Simulation summary

(110) rock salt strontium telluride surface, film 4.8 angstroms in thickness / WC / ionization energy 4.40 eV
Al7GaP4As4 (Pmm2, No. 25) / PBE0@PBE / calculated widest gap near the Fermi level 2.551 eV / calculated gap between filled and empty levels 2.551 eV
(11-20) ordered Ta0.5Nb0.5C surface (P-6m2, No. 187), film 7.4 angstroms in thickness / PBEsol / work function 4.15 eV
Fe-Sn compound Fe3Sn (Fm-3m, No. 225) / LDA / density of states within about 0.4 eV of the Fermi level 0.935 states/eV per atom / spin polarisation near the Fermi level -30.78 % / largest spin moment on one atom 2.490 μB; vs experiment: Fe3Sn (D0_19, P63/mmc): ordered moment 2.27 μB (for Fe, 77 K)
Ni-Cu compound Ni2Cu5 (C2/m, No. 12) / MACE-MPA-0 (machine-learned potential) / formation energy 0.01 eV/atom
(10-10) hexagonal close-packed iridium surface, film 14.3 angstroms in thickness / PBE / surface energy 2.28 J/m2
Sr-Ag compound SrAg2 (Imma, No. 74) / MACE-MPA-0 (machine-learned potential) / volume 26.7 Å³/atom; vs experiment: volume 25.57 Å³/atom (diffraction)
Ca2Cu (Pnma) / PET-OMat-S (machine-learned potential) / formation energy -0.12 eV/atom
Na-Sc-Pd compound NaScPd2 (P4/mmm, No. 123), (110) facet, film 4.6 angstroms in thickness / PBE / work function 3.25 eV
LaBi2FeO6 (lanthanum bismuth iron oxide) (R3, No. 146), neutral Va_O center (4-fold site), 30 atoms per supercell, pure elements as reference / r2SCAN (remark: doubtful: it includes the strain energy of another functional's geometry) / formation energy 3.84 eV
Sn2GeS2Se4, neutral S vacancy (next to 2 Ge and 1 Sn) in a sheet, 27-atom cell / HSE06 (remark: doubtful) / ionization energy 5.70 eV
Ru-Ni-Al compound RuNiAl2 (Fm-3m, No. 225), Pt_Ni center, substitution level 1/8 / PBE / substitution energy -0.77 eV
SnSSe (P3m1, No. 156) / PBE+D3(BJ) / lattice constant a 3.751 Å / lattice constant c 11.86 Å
Pb2GeS4 (P2_1/c, No. 14), neutral Va_Pb center (5-fold site), 28 atoms per supercell / PBEsol (remark: doubtful: the moment doesn't fit the electron count, so bands are partly filled on this k-mesh) / calculated widest gap near the Fermi level 1.844 eV / calculated gap between filled and empty levels 0.000 eV; vs experiment: undoped Pb2GeS4 (α, monoclinic, P21/c): band gap 2.29 eV
In2GaAl3P3As3 (Cm, No. 8) / HSE06 / calculated band gap 2.14 eV
LiMnVO4 (Cmcm), N substituting for O (4-fold site), 12.5% N / MS2 (remark: not the ground state) / calculated gap between filled and empty levels 0.000 eV